Simulation summary

## Au1 C2 Nb4 Zn1 in P-6m2, neutral zinc on the gold site, supercell of 32 atoms
HSE results
near-Fermi-level density of states (DOS, window half-width ≈ 0.4 eV): 0.371 states/eV per atom

## Mn2 Pd1 Pt1 in Pmmm, (110)-oriented surface, 8.9 Å thick
BLYP results
remark: not the ground state
theoretical E_gap: 0.00 eV

## As1 Ga4 N3 in Pm, neutral missing nitrogen atom (site 4 of 6), relative to the pure elements, supercell of 32 atoms
PET-OMat-S (machine-learned potential) results
defect formation energy: 2.54 eV

## Ge1 Mn1 Sc1 in P4/nmm, (001)-oriented surface, 13.4 Å thick
BEEF-vdW results
remark: doubtful: it includes the strain energy of another functional's geometry
γ_surf: 0.98 J/m²

## Co10 Cr1 Ti1 in P1
GGA-PBEsol results
remark: doubtful
ρ: 8.982 g cm⁻³
mean nearest-neighbour (NN) spacing: 2.410 Å
a: 4.698 Å
unit-cell edge length b: 4.979 Å
unit cell dimension c: 6.345 Å
avg. distance from Cr to its 12 NNs: 2.475 Å

## VMo2 in I4/mmm, (001) surface, 13.8 Å film
LDA results
work function: 4.40 eV

## ordered LiInS0.5Te1.5 in C2, iodine-on-tellurium substitution (site 1 of 2), substitution level 1/12
PET-OMat-S (machine-learned potential) results
substitutional energy: -0.08 eV

## Pb4STe2Se in I4/mmm
r²SCANh results
remark: doubtful: it includes the strain energy of another functional's geometry
mixing energy relative to Pb4STe3 and Pb4SSe3 in the P4/mmm structure: 8.171 meV/atom

## As1 Ca1 H1 Zn1 in R-3m, (11-20)-oriented surface, 4.1 Å thick
GGA-PBEsol results
electron affinity (EA): 2.75 eV

## Mo1 Ni1 P1 in P-62m
PBEsol+DMFT results
largest long-lived d-shell local moment in the paramagnetic state: 0.156 μ_B
largest instantaneous d-shell moment m_inst: 1.754 μ_B
ratio of the quasiparticle effective mass to the band mass: 1.182

## CaAu3Sn3 in P21/m
GGA-PBEsol results
near-Fermi-level density of states (DOS, window half-width ≈ 0.4 eV): 0.389 states/eV per atom

## As2 O3, neutral missing oxygen atom (site 1 of 3) in a sheet, supercell of 20 atoms
HSE results
E_vac − E_VBM: 5.89 eV

## Co1 Mn2 O6, neutral cobalt on the manganese site in a sheet, supercell of 27 atoms
HSE results
remark: not the ground state
theoretical widest DOS gap near the Fermi level E_F: 2.853 eV
theoretical E_LUMO − E_HOMO: 2.853 eV
highest spin moment of any atom: 2.798 μ_B

## Al1 Cu3 Ni1 in Cm
PBEsol+SOC results
magnetization M: 0.04 Bohr magnetons per atom

## ordered Cd0.2Hg0.8Te in Imm2
r²SCAN results
volume: 35.5 Å^3/atom

## AlBiS2 in R-3m
r²SCAN+SOC results
remark: doubtful: it includes the strain energy of another functional's geometry
enthalpy of formation: -0.87 eV/atom

## In5 Ni1 Y3, (10-10) thin film, thickness ≈ 13 Å, indices referred to the ordered cell
HSE results
theoretical E_gap: 0.00 eV

## N4 V1 W3 in Pmm2, neutral missing nitrogen atom (next to 2 V and 4 W), supercell of 32 atoms
r²SCAN results
average outward displacement of the defect's nearest neighbors: -0.004 Å
largest displacement of a host atom: 0.049 Å

## Li1 Mg1 N1 in F-43m
mBEEF results
theoretical widest DOS gap near the Fermi level E_F: 3.183 eV
theoretical E_LUMO − E_HOMO: 3.183 eV
measured: Li1 Mg1 N1 (alloy, Fm-3m): band gap = 3.2 eV (photoacoustic spectroscopy)

## O6 Sn1 Sr4 in R-3c, neutral hydrogen at an interstitial site, relative to the pure elements, supercell of 44 atoms
r²SCAN+rVV10 results
remark: doubtful: it includes the strain energy of another functional's geometry
defect formation energy: 1.98 eV

## NbSe2 in P63/mmc
r²SCAN+rVV10 results
a: 3.478 Å
unit cell dimension c: 25.12 Å
measured: a = 3.44, c = 25.24 Å (4H, phase reported at Nb excess x 0.05-0.17)

## D019 Fe3Ge in P63/mmc, (10-11) surface, 12.0 Å film
GGA-PBEsol results
γ_surf: 2.34 J/m²

## Al1 Ta1 Y1 in P4/nmm, neutral missing aluminum atom, relative to the pure elements, supercell of 24 atoms
OFR2 results
remark: doubtful: it includes the strain energy of another functional's geometry
defect formation energy: 2.62 eV

## Fe2 Pd1 Pt1 in P4/mmm, (110)-oriented surface, 9.5 Å thick
GGA-PBEsol results
work function: 4.83 eV

## Ge1 Pd1 Se3 in C2/m, chlorine-on-selenium substitution (site 1 of 3), substitution level 1/18
PET-OMat-S (machine-learned potential) results
remark: doubtful: it includes the strain energy of another functional's geometry
substitutional energy: -0.41 eV

## Pt2 Ti1, (010) thin film, approximately 8 Å thick, with Ni on the outermost Pt sites
GGA-PBEsol results
work function: 4.14 eV

## Sc5Rh4Sn in P4/mmm, neutral Sn-on-Rh antisite (site 2 of 2), 40-atom cell, from the pure elements
r²SCAN results
defect formation energy: 1.77 eV

## ordered InP0.625As0.375 in P3m1, neutral missing indium atom (site 3 of 8), relative to the pure elements, supercell of 48 atoms
r²SCAN results
defect formation energy: 3.91 eV

## ordered BaZnGe0.5Si0.5 in P-6m2
BLYP results
theoretical E_gap: 0.00 eV

## Pb4 Th5 in P63/mcm, arsenic-on-lead substitution (9-fold site), substitution level 1/16
HSE results
near-Fermi-level density of states (DOS, window half-width ≈ 0.4 eV): 0.565 states/eV per atom

## ScAgSe2 in P-3m1, (10-10) surface, 16.7 Å film
GGA-PBEsol results
γ_surf: 0.59 J/m²

## Co5 Fe6 Ni1 in P-3m1
r²SCAN results
volume: 11.4 Å^3/atom